First-principles data

crystal; space group; case; expt.; functional; remark; cell volume per atom [Å³ per atom]
ZnCdSeTe; #156; uniaxial strain ∥ [11-20]: +1.6%; -; SevenNet-0 (machine-learned potential); -; 30
Ru2NbTa; #99; 4 GPa; -; PET-MAD-S 1.6 (machine-learned potential); -; 16
Al2NP; #156; +2% equibiaxial strain in (0001); -; GGA-PBEsol; -; 15
AgLiB2Si2; #164; 3 GPa; -; MACE-MPA-0 (machine-learned potential); -; 13
α-Sn; Fd-3m; -; volume = 34.19 Å³/atom (diffraction); GFN1-xTB (tight binding); -; 34
PbSi3C2Ge2; P3m1; -; -; revPBE+D3(BJ); -; 17
AgCoMn2Sb2; #160; uniaxial strain ∥ [11-20]: -2%; -; GGA-PBE; -; 19
ZnMgCd2Te4; #5; -; -; PET-OMat-S (machine-learned potential); -; 34
NiFeBa2O6; #123; -; -; PET-OMat-S (machine-learned potential); -; 13
B20 RuGe; P213; -; -; GGA-PBE; -; 15
GaYN2; P-6m2; -; -; PET-OMat-S (machine-learned potential); -; 15
Ru2BiAsO6; #146; +1% equibiaxial strain in (0001); -; MACE-MPA-0 (machine-learned potential); doubtful: it relaxed to a cell whose proportions differ from the given one's by over 8%; 13
V3WO8; #12; -; -; MACE-MPA-0 (machine-learned potential); -; 11
NbVN2; #156; 6 GPa; -; GGA-PBE; -; 12
ZrTiGe; #63; +2.4% equibiaxial strain in (001); -; GGA-PBEsol; -; 18
GeS; P63mc; -; GeS (Pnma): volume = 20.48 Å³/atom (diffraction); DFT-LDA; -; 23
Ti3CN2; #164; +1% equibiaxial strain in (0001); -; DFT-LDA; -; 9
Zr2CaBaO6; #44; -; -; PET-OMat-S+D3(BJ) (machine-learned potential); -; 14
Mo2TiReTe8; #25; -; -; rVV10; -; 27
In3P2As; #8; Cm ordered phase, 50% dissimilar pairs; -; GFN1-xTB (tight binding); -; 27
FeS; #194; -; FeS (P-62c): volume = 15.11 Å³/atom (diffraction); GGA-PBEsol; -; 12
NiCo3Si8; #65; +2% equibiaxial strain in (010); -; PET-OMAD-S (machine-learned potential); -; 13
TaBGe2; #156; -; -; r2SCAN meta-GGA; -; 17
SiAs2O7; P63/m; -; -; MACE-MPA-0 (machine-learned potential); -; 14